## Pb$_{2}$OS in P$\bar{4}$m2
LDA results
enthalpy of formation: -0.69 eV atom⁻¹

## cubic zinc indium sulfide
revPBE results
remark: doubtful: it includes the strain energy of another functional's geometry
enthalpy of formation: -0.55 eV atom⁻¹

## Au$_{2}$NiSn in F$\bar{4}$3m
MACE-MPA-0 (machine-learned potential) results
enthalpy of formation: 0.01 eV atom⁻¹

## cubic SrTiO3 in Pm-3m
RPBE results
remark: doubtful: it includes the strain energy of another functional's geometry
enthalpy of formation: -2.94 eV atom⁻¹
observed: formation enthalpy = -1653 kJ/mol (perovskite, galvanic cell measurements)

## Co$_{2}$ZrWO$_{8}$ in Amm2
GGA-PBEsol results
remark: not the ground state; doubtful: it includes the strain energy of another functional's geometry
enthalpy of formation: -1.68 eV atom⁻¹

## Ge$_{3}$Sb$_{4}$ in P31c
SevenNet-l3i5 (machine-learned potential) results
enthalpy of formation: 0.18 eV atom⁻¹

## Zr$_{2}$TlC (zirconium thallium carbide) in P6$_{3}$/mmc
revTPSS results
remark: doubtful: it includes the strain energy of another functional's geometry
enthalpy of formation: -0.78 eV atom⁻¹

## Cd3InAlO6 in R3m
RPBE results
remark: doubtful: it includes the strain energy of another functional's geometry
enthalpy of formation: -1.51 eV atom⁻¹

## SrPbSn$_{2}$O$_{6}$ in I$\bar{4}$2m
r²SCAN results
enthalpy of formation: -2.06 eV atom⁻¹

## Pb4Se3Te in R-3m
GGA-PBEsol results
enthalpy of formation: -0.49 eV atom⁻¹

## Ni$_{9}$Al$_{2}$Ge in P4/mmm
GGA-PBEsol results
enthalpy of formation: -0.41 eV atom⁻¹

## ZrHfSi$_{2}$ in Pmc2$_{1}$
MACE-MPA-0 (machine-learned potential) results
enthalpy of formation: -0.89 eV atom⁻¹